With r2SCAN0, we obtain for triclinic AgBiP2S6 (P-1, No. 2) a volume of 23 Å³ per atom. In experiments on it, the volume is 21.67 Å³/atom (293 K, diffraction).

With B3LYP, we obtain for elpasolite cesium sodium iron chloride (geometry from r2SCAN+U with rVV10 dispersion) a calculated band gap of 3.2 eV. Experimentally, it has an optical gap of 2.48 eV (at 90 K, by optical absorption, on a single crystal).

Calculations on monoclinic chromium tetraphosphide (CrP4) (C2/c, No. 15) with BEEF-vdW yield a spin moment of Cr of 0.58 μB.

Calculations on cubic europium hexaboride (EuB6) (Pm-3m, No. 221) with PBE0 yield a spin moment of Eu of 6.88 μB.

Calculations on orthorhombic cobalt monoboride (CoB) (Pnma, No. 62) with revPBE+D3 yield an energy of formation of -0.5 eV per atom.

Calculations on aluminum arsenide (AlAs) with r2SCAN yield a static permittivity of 10. Measurements on it find a static permittivity of 10.1 (zincblende, 300 K).

With r2SCAN0, we obtain for tetragonal Sr-122 (SrFe2As2) (I4/mmm, No. 139) a calculated least direct gap of 1.56 eV.

Calculations on zinc selenide (ZnSe) with vdW-DF-cx (remark: without LO-TO splitting) yield a top optical phonon of 206 cm⁻¹. Experimentally, it has a highest zone-centre phonon of 205 cm⁻¹ (zinc blende, powder, 300 K, Raman scattering).

With revPBE, we obtain for AlB2-type manganese diboride (P6/mmm, No. 191) (remark: in its own antiferromagnetic order) a net moment of 0.0 μB per atom. When it is measured, the saturation moment per atom is 0.0833 μB (AlB2 type, bulk magnetic measurements).

With r2SCAN+D3, we obtain for cubic TiFe (Pm-3m, No. 221) a longitudinal speed of sound of 7.37 km/s, a transverse speed of sound of 4.19 km/s and a Debye temperature of 593 K. Experiment gives it a Debye temperature of 529 K (CsCl type, Mossbauer lattice temperature from 78-295 K slope, bare Fe atom mass assumed, 57Fe Mossbauer recoil-free fraction).

Calculations on α-SnS (Pnma) with PBE yield a volume of 26 Å³ per atom. Experiment gives it a volume of 24.19 Å³/atom (diffraction).

With PBE0, we obtain for orthorhombic Ag2VI3O11 (Pbca, No. 61) (based on the r²SCAN-rVV10 crystal structure) a calculated band gap of 2.8 eV.